First-principles data

Within r2SCAN, vanadium at the Ti position in TiCu2 (Fd-3m) (substituted fraction x = 1/8) is found to have a substitution energy of 0.34 eV. Within PBEsol+DMFT, V5MoFe2 (I4/mmm) is found to have a largest lasting moment of a d shell in the paramagnet of 0.288 μB and a largest instantaneous moment of a d shell of 1.859 μB. Experimentally, FeCN2 (P63/mmc) has a volume of 10.87 Å³/atom (293 K, diffraction). iron carbodiimide (P6_3/mmc) was studied in r2SCAN (remark: not the ground state), where its volume equals 10.3 Å³/atom. Zr6CuTe2 (P-62m) was studied in PBEsol, where its formation energy equals -0.57 eV/atom.